First-principles data

Task: estimate the SevenNet-l3i5 (machine-learned potential) result for Cr3Au5 (Cmmm) (remark: not the ground state; doubtful: it relaxed to a cell whose proportions differ from the given one's by over 8%).
Answer: shear modulus (Hill average) 28.42 GPa, Young's modulus (Hill average) 79.38 GPa and Poisson's ratio (Hill average) 0.397

Q: What does DFT (PBEsol) give for Fe2Ni3Al3 (Amm2)?
A: The shear modulus (Hill average) is 59.19 GPa, the Young's modulus (Hill average) is 159.8 GPa, the highest zone-centre vibration of the computed cell is 384.6 cm⁻¹, the Poisson's ratio (Hill average) is 0.349, the longitudinal speed of sound in a polycrystal is 6.197 km/s and the transverse speed of sound in a polycrystal is 2.981 km/s.

Q: What does DFT (PBEsol) give for Ni2PtF8 (C2/m) (remark: not the ground state)?
A: The shear modulus (Hill average) is 31.54 GPa, the Young's modulus (Hill average) is 83.73 GPa, the largest spin moment on one atom is 1.637 μB, the Poisson's ratio (Hill average) is 0.328, the longitudinal speed of sound in a polycrystal is 4.516 km/s and the transverse speed of sound in a polycrystal is 2.287 km/s.

Q: What does PET-OMat-S (machine-learned potential) give for Ni7PdAu6Al2 (C2)?
A: The shear modulus (Hill average) is 43.03 GPa, the Young's modulus (Hill average) is 118.5 GPa, the highest zone-centre vibration of the computed cell is 285.5 cm⁻¹, the energy of mixing from Pd4Au3Al and Ni4Au3Al in the I4/mmm structure is 9.407 meV/atom, the Poisson's ratio (Hill average) is 0.378 and the longitudinal speed of sound in a polycrystal is 4.107 km/s.

Q: What does rVV10 give for Te5S (P1)?
A: The shear modulus (Hill average) is 13.29 GPa, the Young's modulus (Hill average) is 33.84 GPa, the highest zone-centre vibration of the computed cell is 215.7 cm⁻¹ and the Poisson's ratio (Hill average) is 0.273.

Q: What does PET-OMat-S+D3(BJ) (machine-learned potential) give for Hf2ZrTiPt4S16 (C2/m)?
A: The shear modulus (Hill average) is 25.21 GPa, the Young's modulus (Hill average) is 63.38 GPa, the highest zone-centre vibration of the computed cell is 352.2 cm⁻¹ and the Poisson's ratio (Hill average) is 0.257.

Task: estimate the EAM (force field) result for Fe2Ni7 (P-31m).
Answer: shear modulus (Hill average) 99.70 GPa, Young's modulus (Hill average) 259.4 GPa, Poisson's ratio (Hill average) 0.301, longitudinal speed of sound in a polycrystal 6.210 km/s, transverse speed of sound in a polycrystal 3.315 km/s and elastic Debye temperature 501.5 K

Task: estimate the SevenNet-l3i5 (machine-learned potential) result for rutile hafnium oxide.
Answer: shear modulus (Hill average) 96.67 GPa, Young's modulus (Hill average) 252.0 GPa, elastic constant C11 262.9 GPa, elastic constant C12 187.8 GPa, elastic constant C13 151.7 GPa and elastic constant C33 444.9 GPa
When HfO2 (P21/c) is measured, the shear modulus is 109.2 GPa (powder, sonic resonance at room temperature). When HfO2 (phase not stated) is measured, the Young's modulus is 220 GPa.

Task: estimate the optB88-vdW result for LiLuS2 (I4_1/amd).
Answer: shear modulus (Hill average) 44.53 GPa, Young's modulus (Hill average) 107.3 GPa, elastic constant C11 167.4 GPa, elastic constant C12 32.41 GPa, elastic constant C13 24.22 GPa and elastic constant C33 81.63 GPa

Q: What does PET-MAD-S 1.6 (machine-learned potential) give for RhPdZnGa (F-43m)?
A: The shear modulus (Hill average) is 51.80 GPa, the Young's modulus (Hill average) is 140.9 GPa, the elastic constant C11 is 197.8 GPa, the elastic constant C12 is 152.3 GPa, the elastic constant C44 is 88.93 GPa and the Poisson's ratio (Hill average) is 0.360.

Task: estimate the PET-MAD-S 1.6+D3(BJ) (machine-learned potential) result for Sr2OPo (P4/nmm).
Answer: shear modulus (Hill average) 22.33 GPa, Young's modulus (Hill average) 58.19 GPa, elastic constant C11 83.36 GPa, elastic constant C12 58.94 GPa, elastic constant C13 17.95 GPa and elastic constant C33 90.58 GPa

Q: What does MACE-MPA-0 (machine-learned potential) give for Y6Ga2Al (P-62m)?
A: The shear modulus (Hill average) is 17.96 GPa, the Young's modulus (Hill average) is 48.15 GPa, the elastic constant C11 is 63.97 GPa, the elastic constant C12 is 48.31 GPa, the elastic constant C13 is 39.47 GPa and the elastic constant C33 is 71.71 GPa.